AlGaP₂ [P-4m2, tetragonal] by MS2 => mixing energy relative to GaP and AlP in the F-43m structure 0.619 meV atom⁻¹
TaVC₂ [R-3m, rhombohedral], Mo-for-Ta substitution, 1 in 7 by PBEsol => mean density of states in a window of roughly ±0.4 eV centred on EF 0.416 states/eV per atom
W₃Mo₂Si₁₀(010) slab [Fmmm, orthorhombic], 7.9 Å film by PBE => mean density of states in a window of roughly ±0.2 eV centred on EF 0.556 states/eV per atom
In₂GaAlP₄(11-20) slab [P3m1, trigonal], 10.1 Å film by r2SCAN+SOC (remark: doubtful: it includes the strain energy of another functional's geometry) => γ_surf 0.7 J m⁻²
GdRuPdSi2 [I-4m2], neutral Si vacancy, 25-atom cell, from the pure elements by PBE => energy of formation 3.0 eV
InSb3Se3Te3, neutral Te-on-Se antisite (site 1 of 3) in a sheet, 20-atom cell by HSE06@PBE => calculated largest energy gap near the Fermi level 0.798 eV, calculated occupied-unoccupied gap 0.798 eV
GaScAlBN₄ [Aem2, orthorhombic] by rev-vdW-DF2 (remark: doubtful: it includes the strain energy of another functional's geometry) => formation energy from the elements -1.2 eV/atom
Cd₃HgZnSe₅ [Cm, monoclinic] by PBE (remark: doubtful: it includes the strain energy of another functional's geometry) => formation energy from the elements -0.5 eV/atom
WAlN2 [P3m1], (11-20) surface, 7.4 Å film by SevenNet-0 (machine-learned potential) => γ_surf 1.0 J m⁻²
HfZr₂N₃ [P-3m1, trigonal], F-for-N substitution (next to 6 Zr), 8.33% F by LDA (remark: doubtful: the average over energy may be far from the value at the Fermi level itself, and can even change the other way) => mean density of states in a window of roughly ±0.4 eV centred on EF 0.328 states/eV per atom
hcp cobalt [P6₃/mmc, hexagonal] by PBEsol => mean density of states in a window of roughly ±0.4 eV centred on EF 0.967 states/eV per atom, spin polarisation in the vicinity of the Fermi level -46.40 %, highest spin moment of any atom 1.646 μB; vs experimental value: ordered moment 1.72 μB (for Co, 0 K, neutron diffraction)
niobium digermanide (NbGe₂) [P3₂12, trigonal], neutral Ge on the Nb site, 27-atom cell, Ge-rich by LDA => energy of formation 2.3 eV
Cd₂Hg₂SSe₃ [Pm, monoclinic] by r²SCAN (remark: doubtful: it includes the strain energy of another functional's geometry) => formation energy from the elements -0.5 eV/atom
GeSi₃(100) slab [Pmn2₁, orthorhombic], 11.6 Å film, hydrogen-capped by r²SCAN => CBM depth below vacuum 3.5 eV
CoAg₂Cu(110) slab [P4mm, tetragonal], 5.8 Å film by PBEsol => γ_surf 1.4 J m⁻²
lithium iron(III) oxide (LiFeO₂) [I4₁/amd, tetragonal], (001) surface plane, 6.1 Å film by PBEsol => γ_surf 0.7 J m⁻²
ScY₂AlN₄ [P-42m, tetragonal], neutral missing Sc atom, 32-atom cell by PBE => calculated largest energy gap near the Fermi level 0.922 eV, calculated occupied-unoccupied gap 0.000 eV
PZT 50/50 (Pb₂ZrTiO₆) [Pm, monoclinic], neutral missing O atom (next to 2 Zr), 30-atom cell, from the pure elements by AM05 => energy of formation 5.2 eV
w-indium nitride(11-20) slab, 7.1 Å film by HSE06+D3(BJ) => calculated band gap Eg 1.3 eV; vs experimental value: bulk InN (P63mc): band gap 0.7 eV (photoluminescence)
hexagonal rhenium diboride [P6₃/mmc, hexagonal], Ga-for-B substitution, 1 in 16 by r²SCAN => cell parameter a 2.946 angstrom, unit-cell parameter c 7.589 angstrom, ⟨d⟩ from the doped site to its 3 NNs 2.024 angstrom, lattice volume change on a per-atom basis 4.367 %
AlNbO4 [Pnc2], (010) surface, 4.6 Å film by LDA => CBM depth below vacuum 5.1 eV
HfTa3Se3O5 [Pmm2] by MACE-MPA-0 (machine-learned potential) => formation energy from the elements -2.0 eV/atom
tetragonal copper cadmium germanium selenide, neutral Cu on the Ge site, 32-atom cell, from the pure elements by PBEsol => energy of formation 1.0 eV
Bi₃SbTe₆ [Cm, monoclinic], neutral Te interstitial, 30-atom cell by r2SCAN+D3(BJ) => largest atomic shift in the host crystal 1.116 angstrom